Simulation summary

formula; symmetry; theory; remark; B/G; speed of longitudinal sound waves [km/s]; shear wave velocity [km/s]; average acoustic velocity [km/s]; Debye temperature [K]; minimum lattice thermal conductivity κ_min [W/m·K]; lab value
La₆InTe₅; C2/m; r²SCAN+rVV10; metallic, and in good metals electrons carry most of the heat; 1.97; 3.83; 2.11; 2.35; 215; 0.43; -
double perovskite Ca₂MnReO₆; -; r²SCAN+U; -; 2.15; 6.26; 3.35; 3.75; 489; 1.4; -
Cu₄MnSi₂S₇; C2; r2SCAN meta-GGA; -; 2.46; 5.80; 2.98; 3.33; 379; 0.95; -
Zr2Co3Ru; P63/mmc; r2SCAN meta-GGA; metallic, and in good metals electrons carry most of the heat; 4.20; 5.08; 2.16; 2.44; 297; 0.88; -
GeTe; R-3m; r²SCAN+rVV10; -; 1.38; 3.07; 1.87; 2.06; 201; 0.41; "GeTe (R3m): longitudinal speed of sound = 3437 m/s, or 3.437 km/s, mean speed of sound = 2.19 km/s (polycrystal, 295 K, ultrasonic pulse-echo), Debye temperature = 166 K (calorimetric, low-temperature limit); GeTe (rhombohedral, R3m): transverse speed of sound = 1.959 km/s (ceramic, 300 K, ultrasonic flaw detector)"
SrNiF₆; R-3; r²SCAN+U; -; 2.80; 3.28; 1.61; 1.81; 227; 0.64; -
pilsenite (Bi₄Te₃); -; r²SCAN+rVV10; metallic, and in good metals electrons carry most of the heat; 1.66; 2.81; 1.62; 1.80; 165; 0.32; -
LaPt₃Sb; I4mm; r2SCAN meta-GGA; metallic, and in good metals electrons carry most of the heat; 3.53; 3.73; 1.69; 1.91; 206; 0.52; -
CoSn; Pnma; r2SCAN meta-GGA; -; 1.93; 4.39; 2.43; 2.71; 314; 0.78; -
La2Ag3ZnGa4; P-4m2; r2SCAN meta-GGA; metallic, and in good metals electrons carry most of the heat; 2.43; 4.10; 2.11; 2.37; 256; 0.61; -
Ca₃Si₈P₁₄; P2₁/c; r2SCAN meta-GGA; -; 1.42; 6.50; 3.92; 4.33; 470; 1.1; -
YPtSi₂; Cmcm; r2SCAN meta-GGA; metallic, and in good metals electrons carry most of the heat; 2.52; 5.17; 2.63; 2.95; 335; 0.84; -
Mg₂Cu; I4/mcm; r2SCAN meta-GGA; metallic, and in good metals electrons carry most of the heat; 2.23; 5.26; 2.79; 3.11; 355; 0.88; -
CuMn₂CrO₆; P1; r²SCAN+U; -; 2.32; 7.48; 3.91; 4.38; 608; 1.9; -
panichiite ((NH₄)₂SnCl₆); -; r²SCAN+rVV10; -; 2.48; 3.30; 1.69; 1.89; 229; 0.61; -
TiCoZn₂; Pmmn; r2SCAN meta-GGA; metallic, and in good metals electrons carry most of the heat; 2.43; 5.19; 2.68; 3.00; 377; 1.0; -
BaLaAgTe3; P21/m; r²SCAN+rVV10; -; 1.91; 3.16; 1.75; 1.95; 177; 0.34; -
MnRhPd₆; C2/m; r2SCAN meta-GGA; metallic, and in good metals electrons carry most of the heat; 2.71; 4.87; 2.42; 2.72; 330; 0.90; -
Hf₃Ni₇Si₄; C2/m; r2SCAN meta-GGA; metallic, and in good metals electrons carry most of the heat; 1.99; 5.82; 3.19; 3.55; 450; 1.2; -
La3PtNTe; P21/m; r²SCAN+rVV10; metallic, and in good metals electrons carry most of the heat; 2.20; 3.20; 1.70; 1.90; 181; 0.38; -
Zr₂Nb₂C₃; C2/m; r2SCAN meta-GGA; metallic, and in good metals electrons carry most of the heat; 1.47; 7.52; 4.49; 4.97; 617; 1.6; -
Rh4In3Ga; P4/mmm; r2SCAN meta-GGA; metallic, and in good metals electrons carry most of the heat; 2.56; 5.00; 2.54; 2.84; 338; 0.89; -
Na4SnSe4; P-421c; r²SCAN+rVV10; -; 2.54; 3.20; 1.63; 1.83; 183; 0.41; -
Mg₂AgZn₆; C2/m; r2SCAN meta-GGA; metallic, and in good metals electrons carry most of the heat; 2.73; 4.22; 2.09; 2.35; 276; 0.73; -
YCrMoO₆; P-31c; r²SCAN+U; -; 2.28; 7.14; 3.76; 4.20; 545; 1.5; -
C₄H₈Br₄O₂Sn; Pbcn; r²SCAN+rVV10; -; 2.13; 2.81; 1.51; 1.69; 207; 0.55; -
Ca2Zn2Al3; C2/m; r2SCAN meta-GGA; metallic, and in good metals electrons carry most of the heat; 1.45; 5.64; 3.38; 3.74; 406; 0.92; -
ordered Ta₀.₇₅Nb₀.₂₅Cr₂; P3m1; r2SCAN meta-GGA; metallic, and in good metals electrons carry most of the heat; 3.02; 5.89; 2.82; 3.17; 395; 1.1; -
BiHg4S2Cl5; P21; r²SCAN+rVV10; -; 2.70; 2.42; 1.21; 1.35; 133; 0.29; -
NaTmS2; R-3m; r2SCAN meta-GGA; -; 1.46; 4.54; 2.72; 3.01; 320; 0.71; -
Sc₄Ru₃Al; R-3m; r2SCAN meta-GGA; metallic, and in good metals electrons carry most of the heat; 2.56; 5.68; 2.88; 3.23; 374; 0.97; -
WSiO₅; C2/c; r2SCAN meta-GGA; -; 1.38; 5.49; 3.34; 3.69; 472; 1.3; -